DFT results

Ba7AlBi2O2 (I4/mmm) by MACE-MPA-0 (machine-learned potential) (remark: without LO-TO splitting) => highest zone-center phonon 183 cm-1
NbAsO$_{5}$ (niobium oxide arsenate) (P4/nmm) by GGA-PBEsol => lowest optical phonon at the zone centre (negative if imaginary) -70.92 cm⁻¹, mean electronic relative permittivity 4.482, long-wavelength refractive index (mean over directions) 2.117, birefringence (extraordinary less ordinary index) -0.043
MgGeO$_{3}$ (magnesium metagermanate) (P2$_{1}$/m) by HSE06+D3 => computed band gap 5.21 eV [experimental value: MgGeO3 (Pbca): optical gap 5.68 eV (polycrystal, 295 K, diffuse reflectance)]
SrMgSn2Se4 (Imma), Imma order with 46% unlike pairs by PET-OMAD-S (machine-learned potential) => energy relative to the P2/m order -0.075 meV/atom
SrAg$_{2}$Te$_{2}$ (P-3m1) by rev-vdW-DF2 => computed band gap 0.62 eV
Zr$_{2}$NiS$_{4}$ (Cm) by r²SCAN => computed band gap 0.18 eV
Ge$_{3}$Bi$_{2}$Te$_{6}$ (R3m) by BEEF-vdW => density of states within about 0.4 eV of the Fermi level 0.246 states/eV per atom
MgCu4Sn-type MgYNi$_{4}$ by HSE06 (remark: doubtful: it includes the strain energy of another functional's geometry) => formation energy -0.34 eV/atom
Mg$_{2}$Ni$_{3}$Si (R-3m), under uniaxial strain of -3% in the [0001] direction by PBEsol+DMFT => largest lasting moment of a d shell in the paramagnet 0.036 μB, largest instantaneous moment of a d shell 0.918 μB, mass enhancement of the quasiparticles 1.198
Nb$_{2}$AgTe$_{4}$ (P3m1) by MACE-MPA-0 (machine-learned potential) (remark: doubtful: it includes the strain energy of another functional's geometry) => formation energy -0.35 eV/atom
Li14MnCuO9 (P3), +1% biaxial strain in the (0001) plane by SevenNet-0 (machine-learned potential) => energy relative to the unstrained cell 0.629 meV/atom, mean in-plane stress, positive in tension 1.089 GPa
MgScTi$_{4}$Co$_{6}$ (I4/mmm), under 10 GPa by CHGNet 0.3.0 (machine-learned potential) => volume 12.7 Å³/atom